compound & symmetry & system & theory & remark & result & measured \\
\hline
Sr$_{2}$TiTaO$_{6}$ & I4/m & - & DFT-PBE & doubtful & volume 12.8 Å³ per atom & - \\
CuBiSe$_{2}$ & R3m & - & DFT-PBE & - & volume 27.6 Å³ per atom & - \\
PdCo$_{2}$RuGe$_{2}$ & P$\bar{6}$m2 & at p = 20 GPa & DFT-PBE & - & volume change -9.363 % & - \\
ZrTa$_{2}$NbN$_{4}$ & Cmmm & - & rSCAN & - & DOS near E$_{F}$ (about ±0.2 eV) 0.372 states/eV per atom & - \\
NbP & I41md & -1% biaxial strain in the (110) plane & DFT-PBEsol & without LO-TO splitting & top zone-centre optical mode 398 cm⁻¹ & unstrained NbP (non-centrosymmetric body-centred tetragonal (NbAs type), I41md): highest zone-centre phonon 389.2 cm⁻¹ (single crystal, 300 K, polarized micro-Raman) \\
CdI2 & - & sheet, -0.8% biaxial strain in its plane & DFT (LDA) & - & ionization energy 6.41 eV & - \\
Zr$_{2}$Sn$_{3}$O$_{10}$ & Cmmm & - & MACE-MPA-0 (machine-learned potential) & - & volume 12.9 Å³ per atom & - \\
TlAlH$_{4}$ & C2/c & - & DFT-PBE & - & effective mass of electrons 0.47 m_0 & - \\
beta-SiC & - & - & PET-OMat-S (machine-learned potential) & - & volume 10.5 Å³ per atom & volume 10.35 Å³/atom (diffraction) \\
ordered NbReSe$_{3.5}$Te$_{0.5}$ & Pm & -3% (001) biaxial strain & PBE+D3(BJ) & - & longest center-to-vertex distance in the Se coordination polyhedron 2.585 Å; relative change in the (001) interplanar spacing 1.502 % & - \\
wurtzite BeS & - & - & TPSS & - & calculated bandgap energy 3.78 eV & BeS (F-43m): band gap 5.5 eV \\
InAlS$_{3}$ & Cm & - & PBE+D3(BJ) & - & minimum optical phonon frequency ω$_{min}$ at the Γ point (imaginary modes negative) 43.49 cm⁻¹; mean high-frequency relative permittivity 6.752; static refractive index n(0) averaged over directions 2.599 & - \\
HfSiGe$_{2}$ & P3m1 & - & PET-OMat-S (machine-learned potential) & without LO-TO splitting & top zone-centre optical mode 323 cm⁻¹ & - \\
Al3PAsSb & P3m1 & - & DFT-PBE & - & volume 24.7 Å³ per atom & - \\
cubic perovskite BaMoO$_{3}$ & Pm$\bar{3}$m & - & WC & - & E$_{form}$ -2.66 eV/atom & formation enthalpy -1228 kJ/mol (cubic perovskite, powder, 298.15 K, oxygen bomb calorimetry) \\
Ba$_{2}$CaWS$_{6}$ & I4/m & - & DFT-PBEsol & doubtful: the gap is so narrow that the bands may be inverted & directional harmonic mean hole mass ⟨1/m$_{h}$*⟩⁻¹ 0.366 m_0 & - \\
BaSrIrO4 & I4mm & +1.2% biaxial strain in the (001) plane & DFT-PBEsol & - & DOS near E$_{F}$ (about ±0.2 eV) 0.546 states/eV per atom; energy difference ΔE with respect to the unstrained lattice 4.017 meV atom⁻¹; mean in-plane stress σ$_{∥}$ (positive = tensile) 3.730 GPa & - \\
AuCuSn$_{2}$ & P$\bar{3}$m1 & - & DFT-PBE & without LO-TO splitting & top zone-centre optical mode 207 cm⁻¹ & - \\
Ga$_{5}$AlAs$_{3}$Sb$_{3}$ & R3 & - & PET-OMat-S (machine-learned potential) & - & volume 27.0 Å³ per atom & - \\
ordered Ba$_{0.5}$Sr$_{0.5}$ZrO$_{3}$ & Imm2 & - & DFT-PBE & - & volume 14.7 Å³ per atom & - \\
Li2H2AsCl & Pmm2 & - & DFT-PBE & - & volume 16.6 Å³ per atom & - \\
CoNiAl2 & Fm-3m & - & DFT-PBE & - & DOS near E$_{F}$ (about ±0.2 eV) 0.563 states/eV per atom; average Fermi velocity 4.194 10⁵ m/s; spin polarization ratio near the Fermi energy -20.29 %; modulus of rigidity (Hill average) 77.35 GPa; Hill Young's modulus E$_{H}$ 200.2 GPa; elastic constant C$_{11}$ 210.3 GPa & - \\
Cd3HgSe4 & P-43m & - & DFT-PBEsol & - & density 6.268 g cm⁻³; average nearest-neighbor distance 2.634 Å; cell parameter a 6.093 Å; average Hg-site bond length (4 nearest neighbors) 2.661 Å & - \\
MgSnO2 & P4mm & - & PBE+D3(BJ) & - & volume 17.1 Å³ per atom & - \\
GaBP$_{2}$ & P$\bar{4}$m2 & - & DFT-PBE & - & calculated smallest direct gap 0.325 eV & - \\
LiNO₂ & Imm2 & - & DFT-PBEsol & - & minimum optical phonon frequency ω$_{min}$ at the Γ point (imaginary modes negative) 131.6 cm⁻¹ & - \\
ordered PtSe$_{1.5}$S$_{0.5}$ & - & 2D sheet & DFT-PBE & - & electron affinity (EA) 4.33 eV & - \\
SrCaHfRuO6 & F-43m & - & DFT (r2SCAN) & - & total magnetic moment per atom 0.20 μB per atom & - \\
Mg$_{2}$MnFeO$_{6}$ & P4/mmm & - & DFT-PBEsol & - & volume 9.9 Å³ per atom & - \\
rutile TiO$_{2}$ & P4$_{2}$/mnm & [100], [001] shear strain component = +1.5% & DFT (LDA) & - & directional harmonic mean hole mass ⟨1/m$_{h}$*⟩⁻¹ 2.724 m_0; energy difference ΔE with respect to the unstrained lattice 0.901 meV atom⁻¹; shearing stress 1.907 GPa & unstrained TiO2 (anatase, I41/amd): hole mass 0.8 m_e \\
CdHg5Se6 & Pm & - & DFT-PBE & - & K$_{0}$ 43 GPa & - \\
Ga$_{7}$BN$_{8}$ & Pm & - & HSE06@PBE & - & calculated smallest direct gap 3.563 eV & - \\